PtNi3Si4 (space group Pm), -0.5% biaxial strain in the (001) plane by DFT-PBE → density of states within about 0.2 eV of the Fermi energy 0.316 states/eV per atom, energy relative to the unstrained structure 0.574 meV per atom, mean in-plane stress σ<sub>∥</sub> (positive = tensile) -1.403 GPa
Sn<sub>4</sub>SSe<sub>3</sub> (space group Imma, orthorhombic) by r2SCAN+rVV10 (remark: doubtful: it includes the strain energy of another functional's geometry) → formation energy -0.5 eV atom⁻¹
Ba<sub>2</sub>TiSnO<sub>6</sub> (space group Amm2, orthorhombic), uniaxial strain ∥ [100]: +2.4% by rigid-ion Morse (force field) (remark: doubtful) → cell volume per atom 14 A^3/atom
Sr<sub>2</sub>PdO<sub>3</sub> (space group Immm, orthorhombic), (100) biaxial strain, ε = +1.5% by MACE-MPA-0 (machine-learned potential) → frequency of the lowest Γ-point optical mode (negative values denote imaginary frequencies) -51.32 1/cm
ZrN (space group Fm-3m), on the lattice of InN by DFT (LDA) → bulk modulus K 224 GPa; vs measured: unstrained ZrN (Fm-3m): bulk modulus = 248 GPa
CaLaCr<sub>3</sub>O<sub>7</sub> (space group P2<sub>1</sub>, monoclinic) by DFT-r2SCAN → largest atomic spin magnetic moment 2.820 μB
α-MoB2 (space group P6/mmm), +1.5% shear strain between [0001] and [11-20] by DFT-r2SCAN (remark: doubtful: differences from other cells or methods may come from unequal k-meshes, smearings or other settings; without LO-TO splitting) → highest Γ-point phonon frequency 850 1/cm
stannous oxide (space group Pmn2<sub>1</sub>, orthorhombic), (010) biaxial strain, ε = +0.5% by PBE+D3(BJ)+SOC (remark: doubtful: it relaxed to a cell whose proportions differ from the given one's by over 8%) → energy relative to the unstrained structure 0.222 meV per atom, mean in-plane stress σ<sub>∥</sub> (positive = tensile) 0.339 GPa
hcp Ru (space group P63/mmc), +1% biaxial strain in the (0001) plane by GFN1-xTB (tight binding) → frequency of the lowest Γ-point optical mode (negative values denote imaginary frequencies) 155.6 1/cm
PdCo3 (space group R-3m) by EAM (force field) → elastic stiffness coefficient c<sub>44</sub> 53.85 GPa, Poisson's ratio from the Hill-averaged bulk and shear moduli 0.349, aggregate compressional wave velocity V<sub>P</sub> 5.172 km/s, shear sound speed (polycrystalline) 2.492 km/s, θ<sub>D</sub> from elastic constants 361.5 K
Ge<sub>2</sub>SSe, nanosheet, biaxially strained in plane by +1% by HSEsol → valence band maximum below the vacuum level 4.8 eV
MgZrTa<sub>2</sub>O<sub>8</sub> (space group Cm, monoclinic), (001) biaxial strain, ε = +3% by DFT-PBE (remark: doubtful) → hole effective mass m<sub>h</sub>* harmonically averaged over directions 1.317 m0, energy relative to the unstrained structure 20.17 meV per atom
Ge<sub>4</sub>Si (space group Imma, orthorhombic), (010) biaxial strain, ε = -0.75% by PET-MAD-S 1.6 (machine-learned potential) → energy relative to the unstrained structure 1.178 meV per atom, mean in-plane stress σ<sub>∥</sub> (positive = tensile) -1.102 GPa
B2 cobalt aluminide (space group Pm-3m, cubic), lattice parameters set to CoFe values by AM05 → density of states within about 0.2 eV of the Fermi energy 0.373 states/eV per atom, largest atomic spin magnetic moment 0.000 μB
hafnium nitride bromide, nanosheet, biaxially strained in plane by +1% by revTPSS → electron affinity (EA) 4.2 eV
Li<sub>2</sub>PtGa (space group F-43m, cubic) by DFT-PBE → density of states within about 0.2 eV of the Fermi energy 0.345 states/eV per atom, average Fermi velocity 8.531 10⁵ m/s, VRH shear modulus G 32.49 GPa, aggregate Young's modulus Y (VRH) 86.18 GPa, elastic stiffness coefficient c<sub>11</sub> 99.10 GPa, elastic stiffness coefficient c<sub>12</sub> 74.40 GPa
HfZr3CN3 (space group Amm2) by PET-OMat-S (machine-learned potential) → VRH shear modulus G 145.2 GPa, aggregate Young's modulus Y (VRH) 361.4 GPa
KInP<sub>2</sub>S<sub>7</sub> (space group C2, monoclinic), (001) biaxial strain, ε = -1.5% by DFT-PBEsol → cell parameter a 8.629 angstrom, lattice parameter b 9.827 angstrom, cell parameter along the c axis 6.396 angstrom, ρ 2.734 g/cc, average nearest-neighbor distance 2.200 angstrom, min. K–1NN distance 3.325 angstrom; vs measured: KInP2S7 (C2): a = 8.751, b = 9.969, c = 6.315 Å (X-ray diffraction on a twinned crystal, on the paper's own axes); unstrained KInP2S7 (phase not stated): density = 2.686 g/cm³ (single crystal, calculated from X-ray cell)
CaMg<sub>14</sub>Nb (space group P-6m2, hexagonal), (0001) biaxial strain, ε = +1.6% by DFT-PBEsol → cell parameter a 6.521 angstrom, cell parameter along the c axis 10.11 angstrom, ρ 2.110 g/cc, average nearest-neighbor distance 3.068 angstrom, min. Ca–1NN distance 3.247 angstrom, longest Ca–X distance (X = first-shell neighbor) 3.261 angstrom
CrMn<sub>3</sub>O<sub>8</sub> (space group C2/m, monoclinic) by DFT-r2SCAN → density of states within about 0.4 eV of the Fermi energy 0.175 states/eV per atom, spin polarization near E<sub>F</sub> -86.90 %, largest atomic spin magnetic moment 2.748 μB
Mo<sub>4</sub>S<sub>7</sub>Se (space group P3m1, trigonal) by MACE-MPA-0+D3(BJ) (machine-learned potential) (remark: without LO-TO splitting) → highest Γ-point phonon frequency 485 1/cm
Ga<sub>4</sub>As<sub>3</sub>P (space group P-43m, cubic) by GFN1-xTB (tight binding) → frequency of the lowest Γ-point optical mode (negative values denote imaginary frequencies) 67.19 1/cm
RbCr<sub>2</sub>O<sub>6</sub> (space group Fd-3m, cubic) by PET-OMat-S (machine-learned potential) (remark: without LO-TO splitting) → highest Γ-point phonon frequency 535 1/cm
HfCo<sub>2</sub>Si (space group P4/mmm, tetragonal) by DFT-PBEsol → density of states within about 0.2 eV of the Fermi energy 0.706 states/eV per atom
CaMoO3 (space group Cmcm) by DFT-PBEsol → cell parameter a 2.912 angstrom, lattice parameter b 10.24 angstrom, cell parameter along the c axis 7.420 angstrom, ρ 5.524 g/cc, average nearest-neighbor distance 2.079 angstrom, min. Ca–1NN distance 2.374 angstrom; vs measured: CaMoO3 (perovskite type, Pnma): density = 5.171 g/cm³ (X-ray cell volume)
Ba2O6ReTi (space group Fm-3m), cell parameters taken from Sr2TiReO6 by DFT-r2SCAN → computed bandgap energy 0.0 eV
TiWGa<sub>6</sub> (space group C2/m, monoclinic) by DFT-PBE → cell parameter a 9.466 angstrom, lattice parameter b 3.786 angstrom, cell parameter along the c axis 7.625 angstrom, ρ 8.627 g/cc, average nearest-neighbor distance 2.681 angstrom, β angle of the conventional unit cell 113.7 °
MoFeB<sub>8</sub> (space group C2/m, monoclinic), uniaxial strain ∥ [010]: -2.25% by DFT-PBE → cell parameter a 7.390 angstrom, lattice parameter b 2.939 angstrom, cell parameter along the c axis 7.300 angstrom, ρ 5.043 g/cc, average nearest-neighbor distance 1.810 angstrom, min. B–1NN distance 1.719 angstrom
MnNbO<sub>4</sub> (space group Cmmm, orthorhombic) by DFT-PBEsol (remark: not the ground state) → ρ 5.283 g/cc, average nearest-neighbor distance 1.952 angstrom, cell parameter a 6.476 angstrom, lattice parameter b 6.935 angstrom, cell parameter along the c axis 2.965 angstrom, average distance from the Mn site to its 6 nearest neighbors 2.008 angstrom; vs measured: MnNbO4 (rutile, P42/mnm): density = 5.02 g/cm³ (293 K, pycnometry)
Na1 Ni4 Si2 Y1 (space group P-6m2, #187) by DFT-PBEsol → density of states within about 0.2 eV of the Fermi energy 0.596 states/eV per atom
HfTiSi<sub>4</sub> (space group Amm2, orthorhombic), (001) biaxial strain, ε = -3% by PET-OMat-S (machine-learned potential) → cell volume per atom 15 A^3/atom
tetragonal PTO (space group P4mm, tetragonal), uniaxial strain ∥ [110]: -0.75% by DFT-PBE → energy relative to the unstrained structure 0.398 meV per atom, uniaxial stress σ (positive in tension) -1.256 GPa